r²SCAN run on LuAlO₃ (space group R3c) finished: calculated band gap = 6.07 eV
DD-r²SCANH run on LiBO₂ (space group I4̄2d) finished: calculated band gap = 11.42 eV; vs experimental value: LiBO2 (P21/c): optical gap = 7.56 eV (vacuum-UV transmission cutoff)
r²SCAN+rVV10 run on Tl₃SF (space group Pnma) finished: calculated band gap = 0.85 eV
an optimally tuned hybrid with spin-orbit coupling run on LiBaPO₄ (space group P6₃) finished: calculated band gap = 8.29 eV
r²SCAN run on K₂Au₇As₄ (space group C2) finished: calculated band gap = 0.00 eV
r²SCAN run on KMn₄AsSe₃ (space group Pm) finished: calculated band gap = 0.81 eV
HSE06 run on AgGaI4 (space group Cmcm) finished: calculated band gap = 2.28 eV
HSE06 run on GaSiTe (space group R3̄m) finished: calculated band gap = 1.21 eV
r²SCAN+rVV10 run on CsInI₂ (space group R3̄m) finished: calculated band gap = 2.65 eV
r²SCAN run on BePt(CN)₂ (space group R3m) finished: calculated band gap = 0.40 eV
HSE06 run on Li₁₁Mg₂N₅ (space group R3m) finished: calculated band gap = 2.69 eV
G0W0 with spin-orbit coupling run on KIOF₄ (space group P2₁/m) finished: calculated band gap = 8.85 eV
B3LYP run on Li3Ni2O2F3 (space group I4/mmm) finished: calculated band gap = 4.46 eV
DD-RSH-CAM with spin-orbit coupling run on Ag₂MgGeS₄ (space group I4̄2m) finished: calculated band gap = 2.60 eV
r²SCAN run on CaTiMoO5 (space group Pmn21) finished: calculated band gap = 0.59 eV
r²SCAN run on Ba₃InRu₂O₉ (space group P6₃/mmc) finished: calculated band gap = 0.64 eV